compound; symmetry; system; functional; remark; result; observed
rocksalt CdO; -; -; vdW-DF3-opt2; -; atomic volume 13.3 Å^3/atom; volume 12.95 Å³/atom (diffraction)
scandium gallium nitride (ScGaN2); C2/m; -; HSE06 hybrid DFT; -; calculated energy gap 2.39 eV; -
TaRhCu4 intermetallic; F-43m; -; r2SCAN meta-GGA; -; bulk resistivity at room temperature 22.8 μΩ·cm; -
CaMgScAg3; I4/mmm; -; PET-OMAD-S (machine-learned potential); -; "shear sound speed (polycrystalline) 1.611 km/s; elastic-constant Debye temperature TD 197.9 K"; -
tetradymite-type Bi2Se2Te; -; -; GFN1-xTB (tight binding); -; atomic volume 27.3 Å^3/atom; volume 29.43 Å³/atom (diffraction)
calcium magnesium silicide (CaMgSi); F-43m; -; HSE12s; without LO-TO splitting; highest Γ-point phonon frequency 278 cm⁻¹; -
ZrSe2Br2; C2/m; biaxial ε∥ = -3.6%, (001) plane; rVV10; -; min. optical phonon freq. at Γ (imag. as negative) 60.53 cm⁻¹; -
Bi4Se4I3Cl; Cm; -; rVV10; without LO-TO splitting; highest Γ-point phonon frequency 177 cm⁻¹; -
CsTaOBrF3; P1; -; SevenNet-l3i5+D3(BJ) (machine-learned potential); -; "modulus of rigidity (Hill average) 6.93 GPa; modulus of elasticity (Hill average) 17.99 GPa; Poisson's ratio (Voigt–Reuss–Hill average) 0.297; longitudinal wave speed cL in a polycrystal 2.251 km/s; shear sound speed (polycrystalline) 1.210 km/s; elastic-constant Debye temperature TD 140.6 K"; -
PS; C2/c; P = 2 GPa; r2SCAN+D3(BJ); without LO-TO splitting; highest Γ-point phonon frequency 476 cm⁻¹; -
NbWAl intermetallic; Imma; -; PBEsol+DMFT; -; "max. long-lived d moment (PM state) 0.130 μ_B; maximum instantaneous local moment of a d shell 1.743 μ_B; quasi-particle mass in units of the bare band mass 1.074"; -
magnesium zinc oxide (Mg3ZnO4); Pm-3m; -3% strain applied along the [111] axis; QSGW; -; calculated smallest direct gap 7.244 eV; -
GdIr2Ga2 intermetallic; I4/mmm; -; DFT (PBEsol); -; atomic volume 17.6 Å^3/atom; -
ZrTiLiIn intermetallic; P4mm; -; RPA@r2SCAN; doubtful: it includes the strain energy of another functional's geometry; formation energy per atom 0.02 eV atom⁻¹; -
HgCs2GeS4; C2; -; LAK; -; calculated energy gap 2.69 eV; -
RbAgTe; P4/nmm; -; DFT (PBEsol); -; formation energy per atom -0.58 eV atom⁻¹; -
AgScSSe; R-3m; -; DFT (PBEsol); without LO-TO splitting; highest Γ-point phonon frequency 306 cm⁻¹; -
Pt2SnSiS2; P21; -; AM05; -; atomic volume 17.7 Å^3/atom; -
titanium indium nitride (Ti3InN); Pm-3m; +1.5% strain applied along the [001] axis; SG4; -; "strain energy -0.581 meV/atom; longitudinal stress in uniaxial tension (+) or compression (−) -0.425 GPa"; -
CaF2-type Al2Pt; -; -1.2% strain applied along the [111] axis; DFT (PBEsol); -; atomic volume 17.0 Å^3/atom; unstrained Al2Pt (Fm-3m): volume 17.20 Å³/atom (diffraction)
titanium sulfide (Ti2S); P6_3/mmc; -; BEEF-vdW; -; DOS near EF (about ±0.2 eV) 0.735 states/eV per atom; -
CuSiP2; P-4m2; -; DFT (PBEsol); -; formation energy per atom -0.18 eV atom⁻¹; -
FeTlB2O6; R-3; -; PET-OMat-S (machine-learned potential); not the ground state; bulk modulus K 136 GPa; -
Li4K4TeSe3; Pm; -; r2SCAN meta-GGA; -; formation energy per atom -1.33 eV atom⁻¹; -